| Formula | Space group | Case | Functional | Remark | Average volume per atom [Å³/atom] | experiment |
|---|---|---|---|---|---|---|
| pyrite-type SiN2 | - | [111] axis strained uniaxially by +1% | N12 | - | 7 | - |
| Pd3Au | No. 139 | (100)-plane biaxial strain: -1.5% | DFT-HSE06 | - | 16 | - |
| Pd4Ag | No. 166 | - | DFT-PBEsol | - | 15 | - |
| w-aluminum nitride | - | [0001] axis strained uniaxially by +1% | DFT-r2SCAN | - | 10 | unstrained AlN (P63mc): volume 10.43 Å³/atom (diffraction) |
| MgCd2ZnSe4 | No. 160 | - | SCAN+rVV10 | - | 26 | - |
| LiScAuAl | F-43m | - | MACE-MPA-0 (machine-learned potential) | - | 17 | - |
| LiBaIrH6 | F-43m | - | revTPSS | - | 12 | - |
| Cs5HBr3F | Cm | - | PBEsol+D3(BJ) | - | 36 | - |
| SbGa2NAs2 | Imm2 | - | DFT (LDA) | - | 20 | - |
| CsRbK2Au2Sb2 | No. 6 | (001)-plane biaxial strain: -1.5% | DFT-r2SCAN | - | 37 | - |
| BaPdAlIn | No. 160 | - | PET-MAD-S 1.6 (machine-learned potential) | - | 27 | - |
| molybdenum phosphide | No. 194 | - | r²SCAN-L | - | 15 | MoP (P-6m2): volume 14.35 Å³/atom (diffraction) |
| AlBN2 | No. 160 | under 1.5 GPa | SevenNet-l3i5 (machine-learned potential) | - | 8 | - |
| fluorine | No. 69 | under 2 GPa | r²SCAN+D3(BJ) | doubtful | 12 | - |
| cesium lead bromide | No. 63 | - | PET-MAD-S 1.6 (machine-learned potential) | - | 39 | CsPbBr3 (Pnma): volume 39.83 Å³/atom (diffraction) |
| omega-iron | - | - | EAM (force field) | - | 12 | Fe (Im-3m): volume 11.70 Å³/atom (8 K, diffraction) |
| CdZnSi2Sb2P2 | No. 5 | - | DFT-HSE06 | - | 24 | - |
| tetragonal perovskite lead titanate | - | (110)-plane biaxial strain: +1% | PET-MAD-S 1.6+D3(BJ) (machine-learned potential) | doubtful: it relaxed to a cell whose proportions differ from the given one's by over 8% | 13 | unstrained PbTiO3 (P4mm): volume 12.63 Å³/atom (diffraction) |
| Sc4SiSe3 | No. 139 | [100] axis strained uniaxially by -2% | DFT-r2SCAN | - | 20 | - |
| full-Heusler Ba2AuSb | - | (001)-plane biaxial strain: +1.5% | rSCAN | - | 37 | - |
| In3Ga3N4As2 | P3m1 | - | PET-MAD-S 1.6+D3(BJ) (machine-learned potential) | - | 17 | - |
| CaGeN | No. 129 | - | SCAN | - | 16 | - |
| Ru3Ir | No. 187 | - | DFT-PBEsol | - | 14 | - |
| In4As2PSb | No. 82 | - | HISS+SOC | - | 29 | - |